First-principles data

LDA gives Sn2SSe (R-3m, #166) a formation energy of -0.50 eV per atom.
rev-vdW-DF2 predicts that BiTaTe4 (P-6m2, #187) has a lattice constant a of 3.760 Å, a lattice constant c of 14.70 Å, a density of 8.306 g/cm³, a mean distance to the nearest neighbour of 2.979 Å, a shortest distance from Bi to its first shell of neighbours of 3.136 Å and a longest distance from Bi to its first shell of neighbours of 3.136 Å.
revPBE+D3(BJ) gives Cd2BeSeTe2 (P3m1, #156) an electron effective mass of 0.11 electron masses.
LAK gives Sr2ZrNbO6 (P4/mmm, #123) a density of states within about 0.2 eV of the Fermi level of 0.267 states/eV per atom.
GGA-PBEsol gives GaAl2BN4 (Pmm2, #25) a formation energy of -1.03 eV per atom.
r²SCAN predicts that RuNi3Si4 (Pm, #6) has a density of states within about 0.2 eV of the Fermi level of 0.209 states/eV per atom.
GGA-PBE predicts that AgCuAl2 (Cm, #8) (+1.6% uniaxial strain along [001], other dimensions held) has a density of states within about 0.2 eV of the Fermi level of 0.336 states/eV per atom, a mean Fermi velocity of 9.819 10⁵ m/s, an energy relative to the unstrained cell of 1.920 meV/atom and a uniaxial stress, positive in tension of 2.401 GPa.
PET-OMAD-S (machine-learned potential) predicts that ScAl5N6 (R3, #146) has a volume of 11.0 Å³ per atom.
GGA-PBEsol predicts that a two-dimensional crystal of MnBi2Te4 (+1% biaxial strain in its plane) has a largest spin moment on one atom of 4.362 μB.
GFN1-xTB (tight binding) predicts that ZrTi7N8 (C2/m, #12) has a shear modulus (Hill average) of 112.0 GPa and a Young's modulus (Hill average) of 289.1 GPa.
GGA-PBE predicts that a two-dimensional crystal of NbSe2 (-0.75% biaxial strain in its plane) has a calculated band gap of 0.00 eV.
r²SCAN gives tetragonal Cu2HgI4 (-2.4% biaxial strain in the (100) plane) a hole mass (harmonic mean over directions) of 0.522 m_e, an energy relative to the unstrained cell of 3.120 meV/atom and a mean in-plane stress, positive in tension of -0.608 GPa.
LDA gives GeBi2Se2Te2 (R3m, #160) (remark: doubtful: the gap is so narrow that the bands may be inverted) an electron effective mass of 0.11 electron masses.
GGA-PBEsol gives BaSrZrTiO6 (Pmm2, #25) a hole mass (harmonic mean over directions) of 1.300 m_e.
PBE+D3(BJ) predicts that WTiS2Se2 (P-6m2) has a density of states within about 0.2 eV of the Fermi level of 0.210 states/eV per atom.
GGA-PBE gives a two-dimensional crystal of In3GaSe3S (+2.4% biaxial strain in its plane) (remark: doubtful) an ionization energy of 5.82 eV.
HSE06@PBE gives CsInZr2O6 (P4/mmm) a calculated smallest direct gap of 1.593 eV.
PBE0 gives InGaN2 (P-4m2, #115) a calculated smallest direct gap of 1.773 eV. In the lab, In0.5Ga0.5N (alloy, wurtzite, P63mc) shows a band gap of 1.75 eV (film, 295 K, optical absorption).
PET-OMat-S (machine-learned potential) predicts that Al4InN5 (R-3m, #166) (remark: without LO-TO splitting) has a highest zone-center phonon of 779 cm⁻¹.
PET-OMat-S (machine-learned potential) gives MnWC2 (Amm2) a volume of 9.3 Å³ per atom.
LDA gives NaCl-type YSb (at 1.5 GPa) a density of states within about 0.2 eV of the Fermi level of 0.148 states/eV per atom.
HSE06 predicts that CsLuS2 (P6_3/mmc, #194) has a calculated band gap of 3.06 eV.
LDA predicts that Ni9Pt2Pd (P4/mmm, #123) has a volume of 11.2 Å³ per atom.
GGA-PBEsol predicts that CdZn3Te4 (P3m1) (remark: without LO-TO splitting) has a highest zone-center phonon of 193 cm⁻¹.